Simulation summary

When Heusler MnNi2Sb is calculated with PBEsol, the formation energy is -0.08 eV per atom.
We ran r2SCAN on Sc2Ni12P7 in P-6 and found that its formation energy is -0.79 eV per atom.
We ran r2SCAN on AgIn5Te8 in P-42m and found that its formation energy is -0.43 eV per atom. When it is measured, the formation enthalpy is -507.1 kJ/mol, or -0.3754 eV/atom (powder, 298 K, solid-state EMF at 420-489 K).
We ran r2SCAN on Sn2Nb in P6222 and found that its formation energy is -0.08 eV per atom.
When Ba3Si2As4 in C2/c is calculated with r2SCAN, the formation energy is -1.00 eV per atom.
When V3Ti5Li4O16 in Cm is calculated with r2SCAN+U, the formation energy is -2.90 eV per atom.
When double perovskite NbLa2LiO6 is calculated with r2SCAN+U, the formation energy is -3.41 eV per atom.
We ran r2SCAN+rVV10 on Pd2Sr3 in R-3 and found that its formation energy is -0.51 eV per atom.
When layered perovskite Ti2Ca3O7 is calculated with HSE06+D3, the formation energy is -3.33 eV per atom. In the lab, it shows a formation enthalpy of -3950.5 kJ/mol, or -3.412 eV/atom (298 K).
We ran HSE06 on CaNb4O8 in Cm and found that its formation energy is -2.72 eV per atom.
When Tm3Sb in P42/n is calculated with r2SCAN, the formation energy is -0.68 eV per atom.
We ran r2SCAN on Hg12Ag in Im-3 and found that its formation energy is 0.02 eV per atom.
When K2Ta15O32 in P-1 is calculated with r2SCAN, the formation energy is -2.92 eV per atom.
We ran r2SCAN+rVV10 on Cd3ZnTe4 in P-43m and found that its formation energy is -0.52 eV per atom.
We ran r2SCAN on arsenopyrite iron arsenide sulfide and found that its formation energy is -0.36 eV per atom.
When chalcopyrite magnesium silicon arsenide is calculated with r2SCANh, the formation energy is -0.44 eV per atom.
When CrSmB4 in Pbam (non-spin-polarized) is calculated with r2SCAN, the formation energy is -0.59 eV per atom.
We ran r2SCAN+rVV10 on In4Cs2O7 in P-31m and found that its formation energy is -1.81 eV per atom.
When MoTe4Br in P-1 is calculated with r2SCAN+rVV10, the formation energy is -0.28 eV per atom.
When In4AgSr in Cmcm is calculated with r2SCAN, the formation energy is -0.35 eV per atom.
We ran r2SCAN on Cu3GeSe4 in I-42m and found that its formation energy is -0.31 eV per atom.
We ran r2SCAN on Hf3Sc in Cmcm and found that its formation energy is 0.00 eV per atom.
When V5Te8 in C2/m is calculated with r2SCAN+rVV10, the formation energy is -0.56 eV per atom.
We ran r2SCAN on Ca2PI in R-3m and found that its formation energy is -1.64 eV per atom.